First-principles data

HSE run on ZnP₂ (zinc diphosphide) (Pna2₁) finished: calculated minimum direct band gap = 2.562 eV [measured: ZnP2 (P41212): smallest direct gap = 2.46 eV (optical spectra)]
HSE12 run on Al₃BNP₃ (Cm), (010) surface, film thickness 3.5 Å finished: calculated minimum direct band gap = 3.428 eV
HISS run on Zn₃Cd₂S₂Se₃ (Imm2) finished: calculated minimum direct band gap = 2.402 eV
GW (G0W0 from r2SCAN) run on Al₂Se₃ (aluminum selenide) (Imm2) finished: calculated minimum direct band gap = 2.741 eV [measured: Al2Se3 (wurtzite, P63mc): band gap = 3.1 eV (298 K)]
HSE run on ZnHg₃S₄ (Cm), (010) surface, film thickness 4.0 Å finished: calculated minimum direct band gap = 2.381 eV
GAM run on KCsO (C2/m), (001) surface, film thickness 20.3 Å finished: calculated minimum direct band gap = 0.400 eV
DFT-LDA run on BaCaS2 (P63/mmc), (11-20) surface, 6.2 Å film finished: calculated minimum direct band gap = 2.037 eV
HSE run on KGeTe3 (P-1), (001) surface, 13.0 Å film finished: calculated minimum direct band gap = 0.996 eV
GGA-PBEsol run on tetragonal yttrium oxychloride finished: calculated minimum direct band gap = 4.868 eV
GGA-PBEsol run on SrSnF6 (Fm-3m), (001) surface, 4.4 Å film finished: calculated minimum direct band gap = 5.505 eV
HSE12 run on AlFrPo₂ (C2/c) finished: calculated minimum direct band gap = 2.428 eV
HISS run on Li2YO6I (R-3), (11-20) surface, 7.7 Å film finished: calculated minimum direct band gap = 3.385 eV
r2SCAN+rVV10 run on K₂NiF₆ (potassium hexafluoronickelate(IV)) (Fm3̄m), (110) surface, film thickness 11.4 Å finished: calculated minimum direct band gap = 2.189 eV
HISS run on SnFr₂I₄ (I4/mmm), (100) surface, film thickness 12.3 Å finished: calculated minimum direct band gap = 2.116 eV
HISS run on HfO2 (Pca21), (110) surface, 10.9 Å film finished: calculated minimum direct band gap = 6.006 eV [measured: bulk HfO2 (phase not stated): smallest direct gap = 5.9 eV]
sX-LDA run on MgBaO₂ (Pnma), (001) surface, film thickness 12.0 Å finished: calculated minimum direct band gap = 4.050 eV
mTASK run on Ga₄InPAs₄ (Imm2) finished: calculated minimum direct band gap = 1.446 eV
HSE run on SnTiS₄ (P2₁/c), (001) surface, film thickness 9.1 Å finished: calculated minimum direct band gap = 1.037 eV
MS0 run on GaBNP (P3m1), (112̄0) surface, film thickness 7.9 Å finished: calculated minimum direct band gap = 1.678 eV
HISS+SOC run on RuSeTe (P2₁/c), (001) surface, film thickness 12.3 Å finished: calculated minimum direct band gap = 1.874 eV
GW (G0W0 from r2SCAN) run on Rb₂Te₅ (C2/m), (110) surface, film thickness 6.7 Å finished: calculated minimum direct band gap = 2.572 eV
GGA-PBEsol run on Al3PAs2 (Cmc21), (100) surface, 11.9 Å film finished: calculated minimum direct band gap = 1.591 eV
r2SCAN+D3(BJ)-ATM run on alpha-PbO2-type tin dioxide, (110) surface, film thickness 7.3 Å finished: calculated minimum direct band gap = 2.059 eV [measured: SnO2 (Pbcn): band gap = 3.74 eV (film, optical transmission)]
N12-SX run on AlAuScLi (F4̄3m) finished: calculated minimum direct band gap = 1.601 eV